According to HSE06@PBE, hexagonal Si1 Sn1 in P6_3/mmc has a computed smallest direct gap of 0.824 eV.
At the HSE06 level, the hexagonal Hg1 Se2 Zn1(10-10) surface in P6_3mc (10.8 Å film) shows a computed smallest direct gap of 1.300 eV.
At the r2SCAN+rVV10 level, an atomically thin sheet of monoclinic Ge1 Mg1 O4 Sn2 in Pm (2 layers) shows a computed smallest direct gap of 2.040 eV.
Experiment gives bulk SnO2 (tetragonal, P42/mnm) a band gap of 3.6 eV. At the HSE06 level, the trigonal tin dioxide(0001) surface in P3_221 (6.3 Å film) shows a computed smallest direct gap of 2.937 eV.
According to PBE, the (11-20) surface of Li5Cl3Br2 in R-3m (5.4 Å film) has a computed smallest direct gap of 4.276 eV.
At the PBEsol level, the rhombohedral Al3 As1 In2 P4(11-20) surface in R3m (4.0 Å film) shows a computed smallest direct gap of 2.089 eV.
According to rSCAN, the cubic germanium(110) surface in Ia-3 (4.9 Å film, hydrogen-capped) has a computed smallest direct gap of 1.800 eV.
Measurements on bulk TiO2 (rutile, P42/mnm) find a smallest direct gap of 3.2 eV. According to WC, the rutile titanium dioxide(100) surface (9.3 Å film) has a computed smallest direct gap of 2.359 eV.
According to HSE06, antifluorite Li2Se in Fm-3m has a computed smallest direct gap of 4.427 eV.
According to r2SCAN+rVV10, orthorhombic palladium disulfide (remark: doubtful: the gap is so narrow that the bands may be crossed or inverted) has a computed smallest direct gap of 0.991 eV.
At the HSE06@PBE level, the monoclinic silver diphosphide(001) surface in P2_1/c (14.5 Å film) shows a computed smallest direct gap of 0.878 eV.
In the lab, bulk MoSe2 (2H, P63/mmc) shows a smallest direct gap of 1.6 eV. According to HSE06@PBE, an atomically thin sheet of 3R-molybdenum diselenide (4 layers) has a computed smallest direct gap of 1.787 eV.
According to PBE+D3(BJ), an atomically thin sheet of rhombohedral Bi2 S1 Se2 in R-3m (3 layers) has a computed smallest direct gap of 0.395 eV.
Measurements on bulk Ga2O3 (β, C2/m) find a smallest direct gap of 4.9 eV (ARPES). At the HSE06@PBE level, the (100) surface of beta-Ga2O3 in C2/m (18.2 Å film) shows a computed smallest direct gap of 3.658 eV.
At the HSE06 level, the rhombohedral Al1 N2 Sc1(10-10) surface in R-3m (5.3 Å film) shows a computed smallest direct gap of 1.296 eV.
At the HSE06 level, the (11-20) surface of Li2ClI in R-3m (4.0 Å film) shows a computed smallest direct gap of 5.359 eV.
At the HSE06 level, the (110) surface of CdHgTe2 in Pmc21 (11.9 Å film) shows a computed smallest direct gap of 1.423 eV.
Experiment gives bulk SiC (3C, F-43m) a smallest direct gap of 6.0 eV (298 K). According to LDA, the 3C-silicon carbide(110) surface in F-43m (4.7 Å film, hydrogen-capped) has a computed smallest direct gap of 2.779 eV.
At the PBE level, the orthorhombic Hf1 O8 Sn3(010) surface in Cmmm (10.3 Å film) shows a computed smallest direct gap of 1.112 eV.
At the LDA level, the orthorhombic Ge1 O4 Si1(110) surface in C222_1 (15.0 Å film) shows a computed smallest direct gap of 3.975 eV.
At the HSE06@PBE level, the cubic Cs2 H6 Pt1(110) surface in Fm-3m (12.5 Å film) shows a computed smallest direct gap of 4.791 eV.
According to PBE, the monoclinic Ag1 Cu1 Se3 Sn1(010) surface in Cm (4.1 Å film) has a computed smallest direct gap of 0.613 eV.
According to HSE06@PBE, the monoclinic Nb1 O5 Ta1(010) surface in P2_1/m (5.7 Å film) has a computed smallest direct gap of 4.522 eV.
At the PBE+D3(BJ) level, an atomically thin sheet of monoclinic Mo2 S2 Se4 W1 in Cm (1 layer) shows a computed smallest direct gap of 1.626 eV.
According to HSE06@PBE, the (100) surface of GaAl4As5 in Imm2 (8.0 Å film) has a computed smallest direct gap of 1.772 eV.
At the HSE06@PBE level, the (100) surface of Al2GaPAs2 in Imm2 (5.9 Å film) shows a computed smallest direct gap of 1.250 eV.
At the HSE06@PBE level, the rhombohedral Al1 B1 N1 P1(11-20) surface in R3m (6.3 Å film) shows a computed smallest direct gap of 2.577 eV.
According to PBEsol, trigonal Al1 N3 Sc2 in P-3m1 has a computed smallest direct gap of 1.770 eV.
According to HSE06@PBE, the orthorhombic Al1 As3 Ga2(010) surface in Imm2 (18.1 Å film) has a computed smallest direct gap of 1.942 eV.
As measured, InTe (P63/mmc) has a band gap of 2.1 eV (film, 1 layer, scanning tunnelling spectroscopy). At the vdW-DF level, an atomically thin sheet of rhombohedral indium monotelluride in R3m (2 layers) shows a computed smallest direct gap of 0.769 eV.
At the LDA level, tetragonal Li3 P1 S2 Se2 in P-42_1m shows a computed smallest direct gap of 2.185 eV.
At the HSE06@PBE level, the (100) surface of Na5Cl3I2 in C2/m (6.1 Å film) shows a computed smallest direct gap of 4.043 eV.